* alpha-quartz silica, +2% uniaxial strain along [0001]: PBEsol energy relative to the unstrained structure 1.149 meV/atom, uniaxial stress (tension positive) 1.756 GPa
* ordered Si$_{0.5}$Ge$_{0.5}$O$_2$ [Cmmm], -1.5% uniaxial strain along [001]: PBE distance from oxygen to the furthest atom in its first coordination sphere 1.967 Å, mean transverse strain ε$_{trans}$ 0.522 %
* Mo$_2$RuIrO$_8$ [Cmmm]: SevenNet-0 (machine-learned potential) (remark: doubtful: it relaxed to a cell whose proportions differ from the given one's by over 8%) bulk elastic modulus 239 GPa
* SrZrO2S [P4/mmm]: GW (G0W0@PBEsol) calculated band-gap energy 3.07 eV
* aluminum nitride (AlN), two-dimensional crystal: LDA calculated band-gap energy 3.03 eV
* cadmium oxide (CdO), two-dimensional crystal: r2SCAN (remark: doubtful) electron affinity χ 3.95 eV
* ordered MnS$_{0.5}$Se$_{0.5}$ [R$\bar{3}$m], +1.2% biaxial strain in the (11-20) plane: PBEsol (remark: not the ground state) c lattice constant 17.81 Å, volumetric mass density 5.535 g/cc, mean NN distance 2.508 Å, min. Mn–1NN distance 2.472 Å, distance from manganese to the furthest atom in its first coordination sphere 2.641 Å, (11$\bar{2}$0) out-of-plane strain -0.700 %
* CuGeSeTe [P4/mmm]: PET-OMat-S (machine-learned potential) formation enthalpy -0.05 eV atom⁻¹
* ordered Ge$_{1.5}$Sn$_{1.5}$N$_4$ [P$\bar{6}$]: PBE (remark: doubtful: it includes the strain energy of another functional's geometry) formation enthalpy 0.20 eV atom⁻¹
* Ir$_2$Cu$_3$Al$_3$ [P$\bar{6}$m2]: r2SCAN DOS within ~0.2 eV of E$_F$ 0.389 states/eV per atom
* Ni2InSb [P21]: PBEsol DOS within ~0.2 eV of E$_F$ 0.495 states/eV per atom
* ZnAlPS [R3m]: PBEsol bulk elastic modulus 81 GPa
* HfTi$_2$NiSi$_4$ [Pm]: PET-OMat-S (machine-learned potential) (remark: without LO-TO splitting) highest phonon wavenumber at q = 0 (without LO–TO splitting) 420 cm-1
* Bi$_2$ScSbSe$_2$Te$_4$, two-dimensional crystal, +3% biaxial strain in its plane: HSE06 (remark: doubtful) ionization energy 5.98 eV
* WCo$_3$PtNi$_3$ [P$\bar{4}$m2], -1% uniaxial strain along [110]: r2SCAN a-axis length 3.631 Å, c lattice constant 7.164 Å, volumetric mass density 12.87 g/cc, mean NN distance 2.531 Å, min. W–1NN distance 2.523 Å, distance from tungsten to the furthest atom in its first coordination sphere 2.579 Å
* rhombohedral sodium niobate [R3c]: HSE06@PBE calculated band-gap energy 4.62 eV; vs measured: NaNbO3 (Pbcm): band gap 3.4 eV (approximate typical value)
* monoclinic NaOH [P21/m], -3% uniaxial strain along [100], other dimensions held: HSE06@PBE calculated direct band gap 4.709 eV
* SnSi2O6 [C2]: AM05 orientationally averaged effective hole mass (harmonic average) 2.774 mₑ
* cubic ruthenium ditelluride, +2% biaxial strain in the (001) plane: B3LYP (remark: doubtful: the step to a band edge, which was taken from another method's bands, may not hold here) calculated band-gap energy 1.35 eV; vs measured: unstrained RuTe2 (Pa-3): band gap 0.39 eV (single crystal, optical absorption)
* ScBi$_2$FeO$_6$ [R3], +1.5% uniaxial strain along [0001]: PET-OMat-S (machine-learned potential) (remark: not the ground state) lowest optical-branch frequency at the BZ center (negative for an imaginary mode) 79.03 cm-1
* PZT 50/50 (Pb$_2$ZrTiO$_6$) [Pmm2]: r2SCAN lowest optical-branch frequency at the BZ center (negative for an imaginary mode) 30.10 cm-1
* Mg$_2$Cd$_2$SeTe$_3$ [Fmm2]: PBEsol average volume per atom 32.0 Å3/atom
* ordered WSe$_{0.5}$Te$_{1.5}$ [P$\bar{3}$m1], at 1 GPa: HSE06@PBE (remark: doubtful: the step to a band edge, which was taken from another method's bands, may not hold here) calculated direct band gap 1.107 eV
* VCoSi [Pnma], +0.5% biaxial strain in the (001) plane: PBE DOS within ~0.4 eV of E$_F$ 0.796 states/eV per atom, energy relative to the unstrained structure 0.645 meV/atom, avg. in-plane stress (+ = tension) 1.788 GPa
* BaMnP2O7 [P-1]: PBE+U total magnetic moment per atom 0.00 Bohr magnetons per atom
* Ta$_4$Ge$_3$C [P$\bar{4}$3m]: PBE (remark: doubtful: it includes the strain energy of another functional's geometry) formation enthalpy 0.70 eV atom⁻¹
* rocksalt magnesium selenide [Fm$\bar{3}$m]: PW91 electron band mass 0.28 mₑ
* TiTaNb$_2$Rh$_4$ [Amm2]: LDA DOS within ~0.2 eV of E$_F$ 0.474 states/eV per atom
* 6H-SiC [P63mc]: Tersoff (force field) average volume per atom 9.8 Å3/atom; vs measured: volume 10.36 Å³/atom (6-layer polytype, diffraction)
* CuPt-ordered InGaSb2 [R3m]: r2SCAN average volume per atom 32.1 Å3/atom
* In$_3$GaSe$_2$S$_2$ [P3m1]: PBE calculated direct band gap 0.568 eV
* rhodium(III) oxide (Rh$_2$O$_3$) [R$\bar{3}$c], +1.6% biaxial strain in the (0001) plane: PBEsol calculated band-gap energy 0.35 eV; vs measured: unstrained Rh2O3 (I, R-3c): band gap 1.4 eV